First-principles data

| Compound | Symmetry | System | measured | Theory | Remark | V/N [Å3/atom] |
|---|---|---|---|---|---|---|
| orthorhombic TaTiIr10 | #47 | 1/1 SL | - | PBEsol | - | 14.3 |
| A15 Nb3Sn | Pm-3n | - | volume 18.49 Å³/atom (diffraction) | r2SCAN | - | 18.7 |
| trigonal Ag4PtAu | #164 | 1/1 SL | - | EAM (force field) | - | 16.3 |
| tetragonal Sc2HfTl | #123 | - | - | PBEsol | - | 22.3 |
| monoclinic Ca2AuO3 | #12 | - | - | PBEsol | - | 13.6 |
| InCrFCl2 | P4/mmm | - | - | r2SCAN | - | 21.0 |
| ZrTiO4 | Pmn21 | 2 + 2 superlattice | - | MACE-MPA-0 (machine-learned potential) | - | 13.6 |
| TiNbIr2SiGe | P-6m2 | 2 + 2 superlattice | - | PBEsol | - | 14.7 |
| HfTiFe3As2 | R3m | 2 + 2 superlattice | - | HSE06 | - | 13.3 |
| tetragonal ZrTiIr4Cu2 | #123 | 1/1 SL | - | PET-OMat-S (machine-learned potential) | - | 14.7 |
| Mg2ZnAl2 | P2/m | - | - | MS0 | doubtful: it relaxed to a cell whose proportions differ from the given one's by over 8% | 18.4 |
| MnSeS | P-3m1 | 4 + 4 superlattice | - | r²SCAN+rVV10 | - | 19.6 |
| anatase-type ZrO2 | #141 | - | ZrO2 (P21/c): volume 11.73 Å³/atom (298 K, diffraction) | PBEsol+U | - | 14.3 |
| trigonal VCrN | #162 | 2/2 SL | - | PBEsol | - | 9.7 |
| In2Ga2P2AsSb | C2 | 1 + 1 superlattice | - | HSE06 | - | 25.4 |
| VPd2 | Immm | - | volume 14.18 Å³/atom (diffraction) | r2SCAN | - | 14.1 |